Computed values

compound & symmetry & functional & remark & computed energy band gap [eV] & experimental value \\
\hline
USn3 & Pm-3m, No. 221 & DFT (r2SCAN) & not the ground state & 0.00 & band gap = 0 eV (a metal, no gap) \\